Calculated properties

1. AuIn2 [#166]: DFT-r2SCAN density ρ 9.64 g/cc, cohesion energy 2.95 eV per atom, density of states at the Fermi level 0.292 per eV per atom [measured: AuIn2 (Fm-3m): density = 10.3 g/cm³]
2. Ag2SnBr6 [#148]: vdW-DF3-opt2 cell volume per atom 27.9 Å3/atom
3. Li7TaO6 [R3]: DFT-HSE06 calculated VBM–CBM gap 6.13 eV
4. SrAg2O4 [#88]: DFT-r2SCAN O2 release energy 1.08 eV per molecule, weight fraction released as O2 in the first step 4.4 %
5. Sr2MnGaO5 [#46]: r2SCAN+U+rVV10 cell volume per atom 13.2 Å3/atom [measured: volume = 13.46 Å³/atom (diffraction)]
6. Ti2Pt [#140]: DFT-r2SCAN formation energy from the elements -0.69 eV per atom
7. Ba3NiGe5 [#155]: DFT-r2SCAN cell volume per atom 26.6 Å3/atom
8. NaLiCo2O4 [P63/mmc]: r2SCAN+rVV10 formation energy from the elements -1.70 eV per atom